Computed values

We ran PW91 on a sheet of InGaS2 (on the lattice of InGaSe2) and found that its theoretical smallest direct gap is 1.389 eV.
When titanium orthosilicate [F-43m] (+2.4% [110]/[001] shear strain) is calculated with DFT (r2SCAN), the theoretical smallest direct gap is 4.624 eV.
We ran hybrid DFT (HSE06) on wurtzite indium phosphide [P6_3mc] and found that its theoretical smallest direct gap is 1.564 eV. Experiment gives InP (P63mc) a band gap of 1.42 eV (nanostructure, 300 K, photoluminescence).
We ran PBE0@PBE on cesium niobate [Amm2] and found that its theoretical smallest direct gap is 6.793 eV.